Simulation summary

When orthorhombic GeS [Pnma, #62] is calculated with revPBE, the harmonic average of the effective mass of holes over crystal directions is 0.544 m0. Experimentally, GeS (Pnma) has a hole mass of 2.44 m_e (orthorhombic layered, along c, 77 K, ARPES).

When tetragonal Zr<sub>2</sub>CaSrO<sub>6</sub> [P4/mmm, #123] is calculated with r²SCAN+rVV10, the cell volume per atom is 14.0 Å3/atom.

We ran PBE+D3(BJ) on monoclinic ZrHf<sub>2</sub>S<sub>2</sub>Se<sub>4</sub> [Cm, #8] (at 2 GPa) and found that its cell volume per atom is 22.3 Å3/atom.

When a sheet of MoTiWS<sub>6</sub> is calculated with PBE, the a-axis lattice constant is 3.226 Å, the lattice parameter b is 16.87 Å, the mean nearest-neighbour distance is 2.407 Å, the thickness between the outermost atoms is 3.196 Å, the shortest S–neighbor distance in the first coordination shell is 2.386 Å and the distance from S to its farthest first-shell neighbor is 2.505 Å.

We ran PET-OMat-S (machine-learned potential) on Bi2O2Se [I4/mmm] (+1.5% uniaxial strain along [001]) (remark: without LO-TO splitting) and found that its highest-frequency Γ mode without LO–TO splitting is 414 cm^-1.

We ran HSE06@PBE on cristobalite-type BPO4 [I-4] and found that its calculated E<sub>g</sub> is 9.57 eV.

We ran PBE on HgZnTe2 [R3m] and found that its compression modulus is 38 GPa.

We ran PBE+U on AgTl4MnF9 [Pmc21] and found that its E<sub>form</sub> is -2.14 eV/atom.